Computed values

Calculations on Cu3NbS2Te2 (space group Cmm2) with HSE06+D3 yield a computed least direct gap of 2.10 eV, a computed band gap with spin-orbit coupling of 1.55 eV, a density of 5.66 g/cm³ and an energy above competing phases of 110 meV/atom.

With HSE06, we obtain for BBO (space group Pbcn) a computed least direct gap of 6.51 eV.

Calculations on Bi3AlO6 (space group Cmc21) with HSE06 yield a computed least direct gap of 3.76 eV.

With r2SCAN+U, we obtain for CaO5SiV (space group P21/c) a computed least direct gap of 1.17 eV.

Calculations on CsNa5Te3 (space group Cmcm) with HSE06 yield a computed least direct gap of 2.74 eV.

Calculations on As2BaO8Ti (space group C2/m) with HSE06 yield a computed least direct gap of 4.46 eV, a computed band gap with spin-orbit coupling of 4.44 eV, a density of 4.27 g/cm³ and an energy above competing phases of -26 meV/atom.

With r2SCAN+rVV10, we obtain for KAg2TaSe4 (space group Ama2) a computed least direct gap of 1.88 eV.

With HSE06, we obtain for Be2S3Zn (space group Cmc21) a computed least direct gap of 4.94 eV.

With HSE06, we obtain for Cd2HgSSe2 (space group Cmc21) a computed least direct gap of 1.20 eV and a computed band gap with spin-orbit coupling of 1.11 eV.

Measurements on V2O5 (Pmmn) find a smallest direct gap of 2.3 eV (powder, diffuse reflectance). Calculations on vanadium(V) oxide (space group Pnma) with r²SCAN yield a computed least direct gap of 2.50 eV.

With HSE06, we obtain for Cs3AgTe2 (space group R-3c) a computed least direct gap of 2.71 eV.

Calculations on HfSSe2 (space group P21/m) with r2SCAN+rVV10 yield a computed least direct gap of 0.77 eV.